DFT results

According to DFT (r2SCAN), orthorhombic MgB₇ (space group Imma) has a formation energy of -0.2 eV per atom.
According to DFT-PBEsol, tetragonal SrCa₂SiO₅ (space group I4/mcm) has a bulk modulus of 101 GPa.
At the DFT (r2SCAN) level, orthorhombic VB (space group Pnma) (nonmagnetic calculation) shows a bulk modulus of 287 GPa.
According to r2SCAN+rVV10, cubic Sr₆Zn₃In₂Sn₂Se₁₆ (space group I2₁3) has a magnetic moment of 0.0 μB per atom.
According to HSE06+D3, (NO2)8Au(PF6)7F6 (space group Cmmm) has a magnetic moment of 0.0 μB per atom.
At the rev-vdW-DF2 level, KXe34Cl (space group P-6m2) shows a formation energy of -0.2 eV per atom.
According to DFT (r2SCAN), trigonal ThAg₂As₂ (space group P3̄m1) has a theoretical band gap of 1.2 eV.
At the r2SCAN+rVV10 level, a neutral Se monovacancy (VSe) in tetragonal Y₈MgCd₃Se₁₆ (space group P4̄m2) (Se-rich) shows a formation energy of 3.6 eV.
At the r2SCAN+D4 level, trigonal LiB₂₆N₂₆ (space group P3̄) (remark: the magnetic order is undecided) shows a largest atomic moment of 0.08 μB and a magnetisation of 0.03 T.
According to HSEsol, tetragonal MgSO₄ (space group I4̄) has a volume of 17 Å³ per atom. As measured, MgSO4 (Pnma) has a volume of 11.35 Å³/atom (293 K, diffraction).
According to DFT (r2SCAN), monoclinic Sc₁₇HfZr₇Al₁₅C₃₂ (space group Cm) has a theoretical band gap of 0.0 eV.
At the r2SCANh level, cubic Ni₇FeO₈ (space group Fm3̄m) shows a largest atomic moment of 3.40 μB, a magnetisation of 0.16 T and a lead of parallel spins over the best other order of -113 meV per magnetic atom.